First-principles data

r²SCAN predicts that TiScO3 (R3c) has a magnetic moment of 0.2 μ_B/atom.

GGA-PBE gives Li13Si3 (Pm-3m) a magnetic moment of 0.0 μ_B/atom.

HSE gives Mg5S3Cl4 (C2/m) a calculated bandgap energy of 4.7 eV.

PBEsol, harmonic predicts that La2SnSe4 (I-42d) (element: Sn) has a 1D u_rms (Sn, 298 K, PBEsol) of 0.176 Å.

r²SCAN predicts that GdLaO3 (P3m1) has a largest site-resolved magnetic moment of 6.85 Bohr magnetons, a μ0M of 0.00 T and a lowest energy among non-FM spin configurations, referenced to FM of -1.4 meV per magnetic atom.

GGA-PBE gives YMg3Pt3Sn2 (Amm2) a magnetic moment of 0.0 μ_B/atom.

the Hubbard-I limit (on PBEsol, with multiplets scaled to measurement) predicts that YbOCl (P4/nmm) has a ΔCT (occupied bands → 4f states) of 3.7 eV and a mean lanthanide oxidation state in the Hubbard-I limit of 3.

r²SCAN gives RhZr5Sb3 (P6_3/mcm) a magnetic moment of 0.0 μ_B/atom.